| Crystal | Symmetry | Case | Functional | Remark | Result | experiment |
|---|---|---|---|---|---|---|
| Be3Cd2Te5 | #119 | - | HSE06 | - | theoretical E_gap 2.57 eV | - |
| LiFeO2 | I41/amd | spins up-up-down-down | HSE06 | doubtful: the run may have ended in a false, metastable or unconverged electronic or spin state | largest single-site spin moment (m_max) 2.891 μB | LiFeO2 (tetragonal, I41/amd): ordered moment 4.5 μB (for Fe, 77 K) |
| Sn4Pt | #68 | - | r²SCAN+D3(BJ) | - | volume per atom 23.4 A^3/atom | volume 23.39 Å³/atom (diffraction) |
| Nb3Mo3Ni2 | P4mm | - | MS0 | - | volume per atom 15.2 A^3/atom | - |